Computed values

Rb6SrF8 in Fm-3m / r2SCAN meta-GGA / theoretical smallest valence-to-conduction band separation at the same k-point 6.29 eV
LuHfCN in P4/mmm / r2SCAN meta-GGA / average volume per atom 13 Å3/atom
LiSbSe2 in Fd-3m / r2SCAN meta-GGA / bulk modulus B 42 GPa
BaCaMgWN4 in P-1 / r2SCAN meta-GGA / average volume per atom 15 Å3/atom
ordered ScIn1.5Al1.5S6(11-20) in P312 / r2SCAN meta-GGA / surface energy 0.5 J/m^2
Ag2PdPtS4 in Pbam / HSE06 hybrid DFT / theoretical smallest valence-to-conduction band separation at the same k-point 1.54 eV / density 6.87 g/cm^3
Sb2Se3 in C2/m / HSE06 hybrid DFT / theoretical smallest valence-to-conduction band separation at the same k-point 0.95 eV; vs experiment: Sb2Se3 (phase not stated): smallest direct gap 1.17 eV (polycrystal, stoichiometric)
Sr2LaO3 in C2/m / r²SCAN+rVV10, from the optical spectrum / plasma frequency of the Drude term 1.92 eV
SrBi4Ta2O11Te in Pmc21, gap: HSE06, wavelength: 248, period: 100, width: 30, height: 180 / r²SCAN with the gap of HSE06, with independent particles / n (film, λ = 248 nm) 2.76 / thin-film extinction coefficient (k) at λ = 248 nm 1.59
Li2SnS3 in C2/m / r²SCAN+rVV10 / average volume per atom 18 Å3/atom; vs experiment: Li2SnS3 (C2/c): volume 18.06 Å³/atom (296 K, diffraction)
Ba3Ni2O6 in R-3c / r²SCAN+U / average volume per atom 15 Å3/atom
ScAlTiO5 in Pnma / HSE06 hybrid DFT / theoretical smallest valence-to-conduction band separation at the same k-point 4.75 eV
BeAl2GeN4 in Pmn21, temperature: 300 / Boltzmann equation in r²SCAN / BTE-calculated mean phonon thermal conductivity κ_ph at 300 K using the r²SCAN functional 77.61 W m⁻¹ K⁻¹ / r2SCAN phonon thermal conductivity κ_ph in the direction of poorest heat conduction at 300 K 75.6 W m⁻¹ K⁻¹ / ratio of κ_L in the most conductive direction to that in the least conductive at 300 K (Boltzmann transport, r²SCAN) 1.05 / average frequency-normalised phonon linewidth at 300 K (Boltzmann transport, r2SCAN) 0.26 % / off-diagonal fraction κ_OD/κ_L at 300 K (BTE, r2SCAN) 0.23 %
Mg5ZrTa2N8 in C2/m / r2SCAN meta-GGA / bulk modulus B 200 GPa
B8 AlAs / r2SCAN meta-GGA / density 4.68 g/cm^3 / formation energy with respect to competing phases 318 meV/atom / cohesive energy (E_coh) 3.54 eV/atom / DOS at E_F 0.14 per eV per atom; vs experiment: AlAs (zincblende, F-43m): density 3.76 g/cm³, cohesive energy 179 kcal/mol
ZrSe2 in R-3m / rev-vdW-DF2 / theoretical smallest valence-to-conduction band separation at the same k-point 1.01 eV; vs experiment: ZrSe2 (P-3m1): smallest direct gap 1.61 eV